Task: estimate the r2SCAN0 result for Cu2MgSiS4 [Pmn21].
Answer: calculated band gap 4.12 eV
Experiment gives it a band gap of 3.2 eV (orthorhombic).

Task: estimate the HSE06 result for nickel orthotellurate (Ni3TeO6) [R3, no. 146].
Answer: spin moment of Ni 1.71 μB
Experimentally, Ni3TeO6 (R3) has an ordered moment of 1.93 μB (for Ni, taken as equal on the three Ni sites, at 1.5 K, by neutron diffraction, on a powder).

Q: What does PBE0 give for InSb2S4Cl [C2/m, no. 12]?
A: The calculated least direct gap is 2.92 eV.
Experiment gives it a band gap of 1.8 eV (UV-vis diffuse reflectance).

Q: What does r2SCAN give for delta′-LiAl3 [Pm-3m, no. 221]?
A: The volume is 16.0 Å³ per atom.

Task: estimate the PBE0 result for MgGa2S4 [C2/c].
Answer: volume 21.2 Å³ per atom
Measurements on it find a volume of 20.81 Å³/atom (diffraction).

Task: estimate the BLYP result for Ag2MoO4 [Fd-3m].
Answer: electronic permittivity 4.79

Q: What does r2SCAN+U give for gamma-tungsten oxide (W18O49)?
A: The spin moment of W is 0.58 μB.

Task: estimate the r2SCAN result for spinel zinc thiochromite (remark: the highest of several; with HSE06's ε∞).
Answer: LO phonon at Γ 394 cm⁻¹

Q: What does optB86b-vdW give for fcc lead?
A: The isotropic shear modulus is 12.3 GPa, the isotropic Young's modulus is 33.9 GPa, the isotropic Poisson's ratio is 0.374, the elastic constant C11 is 52.9 GPa, the elastic constant C12 is 40.6 GPa and the elastic constant C13 is 40.6 GPa.
Experiment gives it a shear modulus of 5.59 GPa (293 K, typical value), a Young's modulus of 16 GPa (fcc, 298 K), a Poisson's ratio of 0.44 (polycrystal, 295 K), a C11 of 49.66 GPa (fcc, single crystal, 296 K, adiabatic) and a C12 of 42.3 GPa (single crystal, 298 K, adiabatic).

Q: What does MACE-MPA-0 (a learned potential that was trained on PBE), at its own relaxed structure and not DFT's give for Heusler Co2TiSn [Fm-3m, no. 225]?
A: The volume is 13.9 Å³ per atom.
Experimentally, Co2TiSn (Fm-3m) has a volume of 14.02 Å³/atom (diffraction).

Q: What does PBEsol give for CsCuS6 [P-1]?
A: The volume is 24.9 Å³ per atom.
In the lab, it shows a volume of 25.24 Å³/atom (diffraction).

Q: What does r2SCAN, corrected for spin-orbit coupling give for tantalum nickel sulfide (Ta2NiS5) [Cmcm, no. 63]?
A: The formation energy is -1.07 eV per atom.

Task: estimate the HSE06, corrected for spin-orbit coupling result for Cs2W3O9(TeO3) [P6_3, no. 173].
Answer: calculated band gap 3.91 eV

Q: What does MS2 give for cubic niobium carbide?
A: The net magnetic moment is 0.00 μB per atom.

Q: What does r2SCAN+U give for barium nickel tantalate (Ba3NiTa2O9) [P-3m1, no. 164]?
A: The spin moment of Ni is 1.74 μB.

Task: estimate the PBE+D3 result for orthorhombic germanium monosulfide [Pnma, no. 62] (remark: D3 may have made this false).
Answer: lattice constant a 10.657 Å, lattice constant b 3.680 Å and lattice constant c 4.357 Å
When GeS (Pnma) is measured, a = 10.47, b = 3.64, c = 4.3 Å (295 K, on the paper's own axes).

Task: estimate the RPBE result for TmIn3 [Pm-3m, no. 221].
Answer: formation energy -0.33 eV per atom

Task: estimate the revTPSS result for cubic Laves phase lanthanum dialuminide.
Answer: bulk modulus 72 GPa
Experimentally, it has a bulk modulus of 69 GPa.

Q: What does r2SCANh give for wulfenite (PbMoO4) [I41/a] (remark: the highest polar mode's)?
A: The TO phonon at Γ is 778 cm⁻¹.

Task: estimate the r2SCAN+rVV10 result for rutile (titanium dioxide).
Answer: formation energy -3.37 eV per atom
As measured, TiO2 (P42/mnm) has a formation enthalpy of -945 kJ/mol, or -3.26 eV/atom (rutile, 298.15 K).

Task: estimate the PBE0 result for aluminum chloride (AlCl3) [C2/m, no. 12].
Answer: calculated band gap 7.68 eV

Q: What does PBEsol give for mercuric fluoride (HgF2) [Fm-3m, no. 225]?
A: The formation energy is -1.41 eV per atom.
Experimentally, HgF2 (Fm-3m) has a formation enthalpy of -405 kJ/mol (298 K).

Task: estimate the r2SCAN result for KAg2SbS3 [P-1, no. 2].
Answer: volume 25.1 Å³ per atom
When it is measured, the volume is 24.70 Å³/atom (293 K, diffraction).

Q: What does B3LYP give for orthorhombic silver sulfate [Fddd, no. 70]?
A: The calculated band gap is 3.32 eV.
In experiments on it, the band gap is 3.86 eV (orthorhombic, powder, 300 K, UV-vis-NIR diffuse reflectance).